PET-OMAD-S+D3(BJ) (machine-learned potential) predicts that β-As2Te3 [R-3m] (ε_biax = -1.6% in the (0001) plane) (remark: without LO-TO splitting) has a highest-frequency Γ mode without LO–TO splitting of 202 1/cm. Experimentally, unstrained As2Te3 (R-3m) has a highest zone-centre phonon of 198.3 cm⁻¹ (powder, 295 K, Raman scattering).
r²SCAN gives orthorhombic NiGe [Pnma] (+1.6% biaxial strain in the (010) plane, other dimensions held) (remark: without LO-TO splitting) a highest-frequency Γ mode without LO–TO splitting of 263 1/cm.
GFN1-xTB (tight binding) gives CuPt-ordered InAlP2 [R3m] (-3% biaxial strain in the (0001) plane) (remark: without LO-TO splitting) a highest-frequency Γ mode without LO–TO splitting of 397 1/cm.
rev-vdW-DF2 predicts that MgTe [R-3m] (-3% uniaxial strain along [11-20]) (remark: without LO-TO splitting) has a highest-frequency Γ mode without LO–TO splitting of 257 1/cm.
PBEsol predicts that NbRuIrCu [Pmmm] (remark: without LO-TO splitting) has a highest-frequency Γ mode without LO–TO splitting of 227 1/cm.
WC predicts that Ca2CdTe2S [Immm] (remark: without LO-TO splitting) has a highest-frequency Γ mode without LO–TO splitting of 239 1/cm.
r²SCAN gives LaRh2Si2N [I4/mmm] ((100) in-plane biaxial strain of +4.5%, no out-of-plane cell relaxation) (remark: without LO-TO splitting) a highest-frequency Γ mode without LO–TO splitting of 756 1/cm.
HSE06 predicts that Cr3Si-type Nb3Rh (ε_biax = +1% in the (111) plane) (remark: without LO-TO splitting) has a highest-frequency Γ mode without LO–TO splitting of 323 1/cm.
PBEsol predicts that MnHfO3 [R-3] (on the lattice of MnPtO3) (remark: without LO-TO splitting) has a highest-frequency Γ mode without LO–TO splitting of 665 1/cm.
PBEsol predicts that SnGe2SiO8 [C2/m] (remark: without LO-TO splitting) has a highest-frequency Γ mode without LO–TO splitting of 816 1/cm.
PBEsol gives Ti2PdN [R3m] (remark: without LO-TO splitting) a highest-frequency Γ mode without LO–TO splitting of 617 1/cm.
r²SCAN gives Cu2InGaTe4 [I-4] ((110) in-plane biaxial strain of +2.25%, no out-of-plane cell relaxation) (remark: without LO-TO splitting) a highest-frequency Γ mode without LO–TO splitting of 184 1/cm.
r²SCAN predicts that Tl3NbO4 [Imm2] (remark: without LO-TO splitting) has a highest-frequency Γ mode without LO–TO splitting of 825 1/cm.
PET-MAD-S 1.6 (machine-learned potential) predicts that La2Cu4Zn2GaSn [C222] (remark: without LO-TO splitting) has a highest-frequency Γ mode without LO–TO splitting of 216 1/cm.
r2SCAN+D3(BJ) gives TiZrS3Se [Cm] (on the lattice of HfZrS3Se) (remark: without LO-TO splitting) a highest-frequency Γ mode without LO–TO splitting of 323 1/cm.
PBEsol predicts that BeHg2Zn2Se5 [I-4m2] (remark: without LO-TO splitting) has a highest-frequency Γ mode without LO–TO splitting of 469 1/cm.
PBEsol gives MgScTi [P4/nmm] (remark: without LO-TO splitting) a highest-frequency Γ mode without LO–TO splitting of 249 1/cm.
r²SCAN gives AgCd2AlTe4 [I-42m] (ε_biax = +1.5% in the (001) plane) (remark: without LO-TO splitting) a highest-frequency Γ mode without LO–TO splitting of 298 1/cm.
PBEsol predicts that Ba2Rh2Zn [R-3m] (remark: without LO-TO splitting) has a highest-frequency Γ mode without LO–TO splitting of 216 1/cm.
HSE06+D3(BJ) predicts that V2O5 [P-1] (-1% uniaxial deformation along [100]) (remark: without LO-TO splitting) has a highest-frequency Γ mode without LO–TO splitting of 1096 1/cm. In the lab, unstrained V2O5 (Pmmn) shows a highest zone-centre phonon of 992 cm⁻¹ (Raman spectroscopy).
r²SCAN predicts that ordered HgSe0.5Te0.5 [Pmm2] (remark: without LO-TO splitting) has a highest-frequency Γ mode without LO–TO splitting of 155 1/cm.
PET-OMAD-S (machine-learned potential) gives ZnGa2SiAs4 [I-42m] (ε_biax = +2% in the (100) plane) (remark: without LO-TO splitting) a highest-frequency Γ mode without LO–TO splitting of 365 1/cm.
PBEsol gives Cu2CdGeSe3Te [Cm] (under uniaxial strain of +1% in the [010] direction, other dimensions fixed) (remark: without LO-TO splitting) a highest-frequency Γ mode without LO–TO splitting of 247 1/cm.
r²SCAN gives Rb2CsKAg4Se4 [C2/m] (constrained to the Rb2CsKAg4Te4 lattice) (remark: without LO-TO splitting) a highest-frequency Γ mode without LO–TO splitting of 128 1/cm.
PBEsol gives CsAgPo [P4/nmm] ((001) in-plane biaxial strain of +3%, no out-of-plane cell relaxation) (remark: without LO-TO splitting) a highest-frequency Γ mode without LO–TO splitting of 84 1/cm.
PET-OMat-S (machine-learned potential) predicts that Sc4Zr2Bi2ON [I4/mmm] (remark: without LO-TO splitting) has a highest-frequency Γ mode without LO–TO splitting of 455 1/cm.
MACE-MPA-0 (machine-learned potential) gives NbSi4C2Ge3 [Imm2] (remark: without LO-TO splitting) a highest-frequency Γ mode without LO–TO splitting of 581 1/cm.
HISS predicts that Lu3Ni2Au [P4/mmm] (remark: without LO-TO splitting) has a highest-frequency Γ mode without LO–TO splitting of 142 1/cm.
PBEsol gives Hf4AlP [I422] (remark: without LO-TO splitting) a highest-frequency Γ mode without LO–TO splitting of 362 1/cm.
PBEsol gives GaAl5N5Sb [P3m1] (remark: without LO-TO splitting) a highest-frequency Γ mode without LO–TO splitting of 829 1/cm.
r²SCAN gives Cd2Hg2ZnTe5 [Imm2] (remark: without LO-TO splitting) a highest-frequency Γ mode without LO–TO splitting of 172 1/cm.
PBEsol gives TiRh5 [Cmmm] (+2% uniaxial strain along [001]) (remark: without LO-TO splitting) a highest-frequency Γ mode without LO–TO splitting of 260 1/cm.